At the vdW-DF3-opt2 level, ZnMoO₄ [I4₁/a, No. 88] shows an atomic volume of 11.2 Å^3/atom. As measured, ZnMoO4 (P-1) has a volume of 14.27 Å³/atom (diffraction).

At the DFT (PBEsol) level, Sr₂CoO₃ [Immm, No. 71] shows an atomic volume of 13.8 Å^3/atom.

According to DFT-LDA, MoP₂ [Cmc2₁, No. 36] has an atomic volume of 14.3 Å^3/atom.

According to vdW-DF3-opt2, WCu₃ [P6₃/mmc, No. 194] has an atomic volume of 12.6 Å^3/atom.

At the r²SCAN+D3(BJ) level, ZnBiI [Cmcm, No. 63] shows an atomic volume of 35.8 Å^3/atom.

According to r²SCAN+rVV10, Rb₃I₂Cl [Cmcm, No. 63] has an atomic volume of 43.8 Å^3/atom.

At the vdW-DF-C09 level, 2H-WS₂ [P6₃/mmc, No. 194] (at 3 GPa) shows an atomic volume of 16.7 Å^3/atom. In experiments on WS2 (P63/mmc) at ambient pressure, the volume is 17.68 Å³/atom (diffraction).

At the r2SCAN meta-GGA level, WP₂ [C2/m, No. 12] shows an atomic volume of 14.7 Å^3/atom. Measurements on WP2 (C2/m) find a volume of 14.60 Å³/atom (diffraction).

At the DFT-LDA level, NaLiAgP [F4̄3m, No. 216] shows an atomic volume of 15.4 Å^3/atom.

At the PET-OMat-S+D3(BJ) (machine-learned potential) level, rock-salt NaF [Fm3̄m, No. 225] (+3% biaxial strain in the (111) plane) shows an atomic volume of 12.8 Å^3/atom. Experiment gives unstrained NaF (Fm-3m) a volume of 12.44 Å³/atom (303 K, diffraction).

According to PET-MAD-S 1.6 (machine-learned potential), CdPb₂SSe₂ [Cmc2₁, No. 36] has an atomic volume of 28.2 Å^3/atom.

At the GFN1-xTB (tight binding) level, AlP [P4₂/mnm, No. 136] shows an atomic volume of 22.5 Å^3/atom.

According to r²SCAN+D3(BJ), CaOBr [C2/m, No. 12] has an atomic volume of 21.4 Å^3/atom.

According to PET-MAD-S 1.6 (machine-learned potential), Cu₂In₄SbPTe₄ [C222, No. 21] has an atomic volume of 30.2 Å^3/atom.

At the r2SCAN meta-GGA level, Al₄Pb [I4/m, No. 87] shows an atomic volume of 19.6 Å^3/atom.

According to DFT (PBEsol), Cd2Sn2S3Se [Cm] has an atomic volume of 23.8 Å^3/atom.

At the r²SCANh+SOC level, BaCdSe2O6 [R-3] shows an atomic volume of 16.3 Å^3/atom. As measured, BaCdSe2O6 (Pnma) has a volume of 16.10 Å³/atom (273 K, diffraction).

At the DFT (PBEsol) level, PtRuCuAl₃ [Pmm2, No. 25] shows an atomic volume of 16.0 Å^3/atom.

According to AM05+U, LaBiFe₂O₆ [R32, No. 155] has an atomic volume of 11.8 Å^3/atom.

According to vdW-DF3-opt1, Pt₅SnP [P4/mmm, No. 123] has an atomic volume of 15.9 Å^3/atom.

According to r2SCAN meta-GGA, PbGe [Imm2, No. 44] has an atomic volume of 31.7 Å^3/atom.

According to vdW-DF-C09, YNiC₂ [Amm2, No. 38] has an atomic volume of 11.9 Å^3/atom.

At the DFT (PBEsol) level, Ga4AlAs3N2 [C2] shows an atomic volume of 17.1 Å^3/atom.

At the optB88-vdW level, LuAlO₃ [P2₁/m, No. 11] shows an atomic volume of 13.3 Å^3/atom.